Q: What does HSE give for monoclinic Na3H3I2ClBr3 [Cm]?
A: The theoretical band gap is 4.56 eV.

Q: What does HSE06+D3(BJ) give for trigonal Zr3S2Se4 [P-3m1] (on the lattice of Pt3S2Se4) (remark: doubtful: it relaxed to a cell whose proportions differ from the given one's by over 8%)?
A: The theoretical band gap is 0.00 eV.

Experimentally, Cd0.6Mg0.4Te (alloy, F-43m) has a band gap of 2.35 eV (film, 5 K).
Task: estimate the DD-r2SCANH result for rhombohedral Mg2Cd3Te5 [R3m] (-3% biaxial strain in the (10-10) plane, other dimensions held).
Answer: theoretical band gap 2.48 eV

Q: What does DD-RSH-CAM give for monoclinic GaAl3P3As [Pm]?
A: The theoretical band gap is 2.23 eV.

Task: estimate the M08-SO result for cubic LiTiRuSb [F-43m].
Answer: theoretical band gap 3.94 eV

Q: What does r²SCAN give for tetragonal CaAu5Zn [I-4m2]?
A: The theoretical band gap is 0.00 eV.

Task: estimate the HSE12 result for monoclinic K4Au4SeS3 [Pm].
Answer: theoretical band gap 3.28 eV

Q: What does LAK give for hexagonal CaNi3Al2 [P6/mmm]?
A: The theoretical band gap is 0.00 eV.

Q: What does AM05 give for Al5As2Sb3 [R3m] (on the lattice of Ga5As2Sb3)?
A: The theoretical band gap is 0.47 eV.

Q: What does r²SCAN give for trigonal Pb5Ge4Si3 [P3m1]?
A: The theoretical band gap is 0.00 eV.

Q: What does HSE give for rhombohedral InAl4P3As2 [R3m] (at 3 GPa)?
A: The theoretical band gap is 1.76 eV.

Q: What does SCAN+rVV10 give for orthorhombic La3Y3Al2C2 [Fmmm]?
A: The theoretical band gap is 0.00 eV.

Q: What does rev-vdW-DF2 give for monoclinic ReMo2S5Te [Cm]?
A: The theoretical band gap is 0.00 eV.

Q: What does evGW0@PBEsol give for orthorhombic CsAuHgTe2 [Cmme]?
A: The theoretical band gap is 1.57 eV.

Task: estimate the rVV10 result for tetragonal CoNi2Ga [P4/mmm].
Answer: theoretical band gap 0.00 eV

Task: estimate the M06-SX result for monoclinic Ta3Mo [P2/m].
Answer: theoretical band gap 0.00 eV

Q: What does DFT-LDA give for rhombohedral La2IrTe [R-3m]?
A: The theoretical band gap is 0.00 eV.

Task: estimate the HSE result for hexagonal NbAgAu [P63/mmc].
Answer: theoretical band gap 0.00 eV

Task: estimate the DFT-LDA result for Ni5AuSn6 [R-3] (at 4 GPa).
Answer: theoretical band gap 0.00 eV

Q: What does HSE give for cubic TiNbTa4 [F-43m]?
A: The theoretical band gap is 0.00 eV.

Q: What does GGA-PBEsol give for tetragonal RhIr2Mg3 [P4/mmm] (on the lattice of RhNi2Mg3)?
A: The theoretical band gap is 0.00 eV.

Task: estimate the HSE06+D3(BJ) result for CuC4N2H4Cl2 [C2/m] (at 1.5 GPa).
Answer: theoretical band gap 2.81 eV

Task: estimate the GW (G0W0 from HSE06) result for GaAl4Sb2As3 [R3m].
Answer: theoretical band gap 1.18 eV

Q: What does PBEsol+DMFT give for tetragonal TiAu2 [I4/mmm]?
A: The theoretical band gap is 0.00 eV.